{"compound": "zincblende lead telluride", "method": "DFT-HSE06", "average volume per atom [Å³ per atom]": 48.4, "expt.": "PbTe (Fm-3m): volume 33.60 Å³/atom (diffraction)"}
{"compound": "magnesium orthosilicate (Mg2SiO4)", "space_group": "Fd-3m, cubic", "system": "-1.5% uniaxial deformation along [111]", "method": "DFT-PBEsol", "average volume per atom [Å³ per atom]": 9.3, "expt.": "unstrained Mg2SiO4 (Fd-3m): volume 9.36 Å³/atom (diffraction)"}
{"compound": "Au3VS3Se", "space_group": "R3m, rhombohedral", "method": "r²SCAN+SOC", "average volume per atom [Å³ per atom]": 25.1}
{"compound": "Pb2CaSnTe4", "space_group": "P2/m, monoclinic", "method": "PET-OMat-S (machine-learned potential)", "average volume per atom [Å³ per atom]": 34.3}
{"compound": "chalcopyrite MgSiN2", "space_group": "I-42d", "method": "DFT-r2SCAN", "average volume per atom [Å³ per atom]": 10.5}
{"compound": "ScRuNiSn", "space_group": "F-43m", "method": "DFT-r2SCAN", "average volume per atom [Å³ per atom]": 15.7}
{"compound": "HfZn2", "space_group": "P6/mmm", "method": "PET-MAD-S 1.6 (machine-learned potential)", "average volume per atom [Å³ per atom]": 16.3, "expt.": "HfZn2 (Fd-3m): volume 16.34 Å³/atom (diffraction)"}
{"compound": "TlAsTe2", "space_group": "R3m, rhombohedral", "method": "DFT-PBEsol", "average volume per atom [Å³ per atom]": 29.6}
{"compound": "ZrRh2Cu", "space_group": "P4/mmm, tetragonal", "method": "TM", "average volume per atom [Å³ per atom]": 14.7}
{"compound": "LiCdPTe4", "space_group": "I-4, tetragonal", "system": "-2.4% uniaxial deformation along [110]", "method": "PET-OMat-S (machine-learned potential)", "average volume per atom [Å³ per atom]": 35.1}
{"compound": "BiTeF", "space_group": "P3m1", "method": "HSE06+D3", "average volume per atom [Å³ per atom]": 25.5}
{"compound": "MgCdZn5Te7", "space_group": "R3m, rhombohedral", "method": "r²SCAN+D3(BJ)", "average volume per atom [Å³ per atom]": 29.6}
{"compound": "Hf2SnPtSe8", "space_group": "P2/m, monoclinic", "system": "-1.2% uniaxial deformation along [100]", "method": "r²SCAN+rVV10", "average volume per atom [Å³ per atom]": 24.7}
{"compound": "ordered Ca0.25Sr0.75S", "space_group": "P4/mmm, tetragonal", "system": "biaxial ε∥ = +1.5%, (100) plane", "method": "DFT (LDA)", "average volume per atom [Å³ per atom]": 25.5}
{"compound": "Ta2Ru2PtCo3", "space_group": "C2/m, monoclinic", "method": "DFT (LDA)", "average volume per atom [Å³ per atom]": 13.0}
{"compound": "Li2HgSnSeTe3", "space_group": "Cm", "method": "DFT-PBEsol", "average volume per atom [Å³ per atom]": 30.2}
{"compound": "WMoRuPt", "space_group": "Ama2, orthorhombic", "method": "r²SCAN+SOC", "average volume per atom [Å³ per atom]": 15.1}
{"compound": "In2GeO", "space_group": "I-42d", "method": "vdW-DF-cx", "average volume per atom [Å³ per atom]": 22.4}
{"compound": "KMgSb", "space_group": "P6_3/mmc, hexagonal", "method": "DFT-HSE06", "average volume per atom [Å³ per atom]": 34.9, "expt.": "KMgSb (P4/nmm): volume 31.65 Å³/atom (diffraction)"}
{"compound": "CaCdCu4O6", "space_group": "Pmm2", "system": "+1.5% biaxial strain in the (100) plane", "method": "PET-OMAD-S (machine-learned potential)", "average volume per atom [Å³ per atom]": 12.2}
{"compound": "ordered Cs0.25Rb0.75PbI3", "space_group": "Pm, monoclinic", "method": "MACE-MPA-0 (machine-learned potential)", "average volume per atom [Å³ per atom]": 47.0}
{"compound": "B2 AuMg", "space_group": "Pm-3m, cubic", "system": "biaxial ε∥ = +0.75%, (001) plane", "method": "r²SCAN+SOC", "average volume per atom [Å³ per atom]": 17.4, "expt.": "unstrained AuMg (Pm-3m): volume 17.48 Å³/atom (diffraction)"}
{"compound": "YZn2Ga", "space_group": "Amm2, orthorhombic", "method": "DFT-PBEsol", "average volume per atom [Å³ per atom]": 17.7}
{"compound": "MgIn2HfO6", "space_group": "R3, rhombohedral", "method": "DFT-r2SCAN", "average volume per atom [Å³ per atom]": 12.1}